Compound & Space group & Case & Method & Remark & Theoretical bandgap energy [eV] & measured \\
\hline
MoHfSeTe$_{3}$ & P-6m2 & - & HSEsol & - & 0.00 & - \\
Mn$_{2}$HfAs$_{2}$ & I4/mmm & -0.5% biaxial strain parallel to (110) & r2SCAN & - & 0.00 & - \\
Al$_{2}$GaInAu$_{4}$S$_{8}$ & Amm2 & - & HSE06 & - & 1.17 & - \\
ScAgTeS & I2$_{1}$2$_{1}$2$_{1}$ & - & r2SCAN & - & 1.35 & - \\
AlB$_{5}$N$_{5}$As & P-6m2 & - & r2SCAN+D3(BJ) & doubtful: two programs disagree under rev-vdW-DF2 & 0.48 & - \\
Pt2NiAl3 & Ibam & - & r2SCAN & - & 0.00 & - \\
Co3Ru3Al5Ge & Cmm2 & - & PBEsol & - & 0.00 & - \\
In2Al2PAs3 & Cmmm & at 8 GPa & LDA & - & 0.00 & - \\
Al$_{2}$Na$_{2}$As$_{3}$ & P2$_{1}$/c & -1.2% biaxial strain parallel to (010) & HISS & - & 2.14 & - \\
C$_{20}$H$_{16}$Br$_{2}$ & P-1 & - & DD-r2SCANH & - & 5.56 & - \\
Ag2TiF6 & P-31m & - & r2SCAN & - & 2.85 & - \\
Ga$_{2}$In$_{2}$ScN$_{5}$ & R3m & - & LDA & - & 0.75 & - \\
Pb2AuCuS2F2 & P-4m2 & - & HSE12 & - & 2.08 & - \\
Ag3Cd2AsO6 & C2/m & - & LDA & doubtful: the gap is so narrow that the bands may be crossed or inverted & 0.04 & - \\
Ga$_{2}$CoHf & Cmcm & +1% biaxial strain parallel to (100) & N12 & - & 0.00 & - \\
BiMoN3 & Ama2 & -1% uniaxial strain along [100] & HSE06 & - & 1.35 & - \\
PdCuSc$_{3}$ & P2/m & - & HSE06 & - & 0.00 & - \\
hexagonal MoTe$_{2}$ & - & +0.75% biaxial strain parallel to (11-20) & rVV10 & - & 0.70 & unstrained MoTe2 (2H (alpha), P63/mmc): band gap = 0.96 eV (77 K, scanning tunneling spectroscopy) \\
Al$_{3}$GaN$_{3}$As & P3m1 & - & HSE06 & - & 0.00 & - \\
AuAs$_{3}$O$_{8}$ & C2/m & - & HSE03 & - & 1.58 & - \\
URh2Pb2 & I4/mmm & - & HISS & - & 0.00 & - \\
AlGa$_{5}$B$_{2}$N$_{8}$ & P3m1 & P = 3 GPa & HSE06 & - & 4.07 & - \\
MnAl6 & Cmcm & -2.4% uniaxial strain along [010] & r2SCAN-L & - & 0.00 & unstrained MnAl6 (Cmcm): band gap = 0 eV (metallic, no gap) \\
FeCoPtNi & P2/m & - & r2SCAN & - & 0.00 & - \\